| compound | space group | method | remark | result | measured |
|---|---|---|---|---|---|
| Al4N3Sb | Pm | r2SCAN meta-GGA | - | ρ 3.723 g/cc; average distance from each atom to its closest neighbor 1.952 angstrom; a 5.090 angstrom; cell length b 3.216 angstrom; c-axis lattice parameter 7.407 angstrom; β (conventional cell) 91.25 ° | - |
| MgSnN2 | Pna21 | r2SCAN meta-GGA | - | ρ 5.099 g/cc; average distance from each atom to its closest neighbor 2.071 angstrom; a 5.913 angstrom; cell length b 6.878 angstrom; c-axis lattice parameter 5.477 angstrom; mean Sn–neighbor distance (4 nearest neighbors) 2.070 angstrom | - |
| NbLu$_{2}$LiO$_{6}$ | R3 | DFT (PBEsol) | - | ρ 7.282 g/cc; average distance from each atom to its closest neighbor 2.006 angstrom; a 5.426 angstrom; c-axis lattice parameter 14.64 angstrom; average distance from the Lu site to its 3 nearest neighbors 2.176 angstrom | - |
| Al$_{2}$Zn$_{2}$Sr | I4/mmm | r2SCAN meta-GGA | - | ρ 4.446 g/cc; average distance from each atom to its closest neighbor 2.727 angstrom; a 4.229 angstrom; c-axis lattice parameter 11.37 angstrom; average distance from the Sr site to its 16 nearest neighbors 3.398 angstrom | - |
| F | R$\bar{3}$m | HSE06+D3 | doubtful: the pseudopotential, basis or grid may have caused an error | ρ 1.997 g/cc | F2 (solid): density = 1.9 g/cm³ |
| Heusler AlRu$_{2}$Ti | - | r2SCAN meta-GGA | - | ρ 8.297 g/cc; average distance from each atom to its closest neighbor 2.621 angstrom; a 6.053 angstrom; average distance from the Ru site to its 12 nearest neighbors 2.756 angstrom | - |
| SrZnAs | C2/m | HSE06 hybrid DFT | - | ρ 4.926 g/cc; average distance from each atom to its closest neighbor 2.774 angstrom; a 10.52 angstrom; cell length b 4.397 angstrom; c-axis lattice parameter 6.740 angstrom; β (conventional cell) 99.82 ° | - |
| ordered Ba$_{0.5}$Ca$_{0.5}$S | R$\bar{3}$m | r2SCAN meta-GGA | - | ρ 3.595 g/cc; average distance from each atom to its closest neighbor 2.982 angstrom; a 4.277 angstrom; c-axis lattice parameter 21.13 angstrom; average distance from the Ba site to its 6 nearest neighbors 3.146 angstrom | - |
| GaHf$_{2}$C | P6$_{3}$/mmc | r2SCAN meta-GGA | - | ρ 11.24 g/cc; average distance from each atom to its closest neighbor 2.432 angstrom; a 3.279 angstrom; c-axis lattice parameter 13.92 angstrom; average distance from the C site to its 6 nearest neighbors 2.266 angstrom | - |
| ZnIr$_{2}$Ca$_{2}$Si | P4mm | r2SCAN meta-GGA | - | ρ 7.508 g/cc; average distance from each atom to its closest neighbor 2.626 angstrom; a 4.233 angstrom; c-axis lattice parameter 6.887 angstrom; average distance from the Zn site to its 4 nearest neighbors 2.564 angstrom | - |
| IrLaAsO | P4/nmm | r2SCAN meta-GGA | - | ρ 9.653 g/cc; average distance from each atom to its closest neighbor 2.423 angstrom; a 4.090 angstrom; c-axis lattice parameter 8.680 angstrom; average distance from the Ir site to its 4 nearest neighbors 2.465 angstrom | a = 4.087 Å |
| Bi$_{3}$Sn | R$\bar{3}$m | DFT (PBEsol) | - | ρ 9.716 g/cc; average distance from each atom to its closest neighbor 3.137 angstrom; a 8.840 angstrom; c-axis lattice parameter 11.30 angstrom; average distance from the Bi site to its 2 nearest neighbors 3.120 angstrom | - |
| MoReS$_{3}$Te | P3m1 | r2SCAN+D3(BJ) | - | ρ 7.318 g/cc; average distance from each atom to its closest neighbor 2.450 angstrom; a 3.199 angstrom; c-axis lattice parameter 12.96 angstrom; average distance from the Re site to its 6 nearest neighbors 2.565 angstrom | - |
| MgMnNi4Au2N2 | I4/mmm | r2SCAN meta-GGA | not the ground state | ρ 10.40 g/cc; average distance from each atom to its closest neighbor 2.090 angstrom; a 5.408 angstrom; c-axis lattice parameter 8.034 angstrom; mean Mg–neighbor distance (2 nearest neighbors) 2.107 angstrom; mean Mn–neighbor distance (2 nearest neighbors) 1.910 angstrom | - |
| SnAg$_{2}$BaS$_{2}$Te$_{2}$ | C2 | HSE06 hybrid DFT | - | ρ 5.379 g/cc; average distance from each atom to its closest neighbor 2.635 angstrom; a 10.29 angstrom; cell length b 8.569 angstrom; c-axis lattice parameter 7.278 angstrom; β (conventional cell) 130.4 ° | - |
| La3Y | Pm-3m | DFT (PBEsol) | - | ρ 6.257 g/cc; average distance from each atom to its closest neighbor 3.620 angstrom; a 5.120 angstrom; mean La–neighbor distance (12 nearest neighbors) 3.620 angstrom; mean Y–neighbor distance (12 nearest neighbors) 3.620 angstrom | - |